Ni2AuSn4 (space group R-3m), tungsten substituting for tin (10-fold site), 1 in 16 by DFT (r2SCAN) -> a-axis lattice constant 4.238 Å, cell parameter along the c axis 26.28 Å, avg. dopant–NN distance (10 neighbors) 2.809 Å, atomic volume change ΔΩ/Ω_0 -1.146 %
Ti2W5C3N4 (space group P3m1), phosphorus substituting for nitrogen (site 2 of 4), 8.33% P by DFT (r2SCAN) -> a-axis lattice constant 2.915 Å, cell parameter along the c axis 19.88 Å, avg. dopant–NN distance (6 neighbors) 2.327 Å, atomic volume change ΔΩ/Ω_0 2.213 %
ordered Cd0.5Zn0.5S0.5Se0.5 (space group P3m1), chlorine substituting for sulfur (next to 4 Cd), 6.25% Cl by DFT (r2SCAN) -> a-axis lattice constant 4.069 Å, cell parameter along the c axis 27.04 Å, avg. dopant–NN distance (4 neighbors) 2.738 Å, atomic volume change ΔΩ/Ω_0 0.968 %
D022 TaPd3, silicon substituting for palladium (site 1 of 2), 1 in 27 by DFT (r2SCAN) -> a-axis lattice constant 3.893 Å, cell parameter along the c axis 7.999 Å, avg. dopant–NN distance (12 neighbors) 2.780 Å, atomic volume change ΔΩ/Ω_0 -0.187 %
tetragonal barium molybdate, sodium substituting for barium, 1 in 4 by DFT (r2SCAN) -> a-axis lattice constant 5.591 Å, cell parameter along the c axis 12.47 Å, avg. dopant–NN distance (8 neighbors) 2.705 Å, atomic volume change ΔΩ/Ω_0 -3.119 %
NaLiTe (space group Pnma) by hybrid DFT (HSE06) -> a-axis lattice constant 7.685 Å, lattice parameter b 4.566 Å, cell parameter along the c axis 8.329 Å, mass per unit volume 3.580 g/cm3, average nearest-neighbor distance 2.917 Å, minimum interatomic distance 2.800 Å [experimental value: a = 7.74, b = 4.624, c = 8.406 Å (diffraction, on the paper's own axes)]
Mg2LaCo9 (space group C2/m) by DFT-PBEsol -> a-axis lattice constant 8.408 Å, lattice parameter b 4.854 Å, cell parameter along the c axis 8.289 Å
CaCo4P2 (space group P42/mnm), yttrium substituting for calcium, 1 in 4 by DFT (r2SCAN) -> a-axis lattice constant 7.029 Å, cell parameter along the c axis 3.475 Å, avg. dopant–NN distance (20 neighbors) 3.023 Å, atomic volume change ΔΩ/Ω_0 0.068 %
LaYCu2 (space group Fm-3m) by DFT (r2SCAN) -> a-axis lattice constant 7.122 Å
ZrNiSi2 (space group Cmcm) by DFT (r2SCAN) -> a-axis lattice constant 3.697 Å, lattice parameter b 16.46 Å, cell parameter along the c axis 3.818 Å, mass per unit volume 5.890 g/cm3, average nearest-neighbor distance 2.358 Å, minimum interatomic distance 2.176 Å
Ta2VO6 (space group P42/mnm), antimony substituting for vanadium, 1 in 4 by DFT (r2SCAN) (remark: not the ground state) -> a-axis lattice constant 4.799 Å, cell parameter along the c axis 9.270 Å, avg. dopant–NN distance (6 neighbors) 2.226 Å, atomic volume change ΔΩ/Ω_0 2.912 %
YIn7 (space group Fm-3m), magnesium substituting for indium (next to 12 In), 1 in 28 by DFT (r2SCAN) -> a-axis lattice constant 9.336 Å, avg. dopant–NN distance (12 neighbors) 3.276 Å, atomic volume change ΔΩ/Ω_0 -0.966 %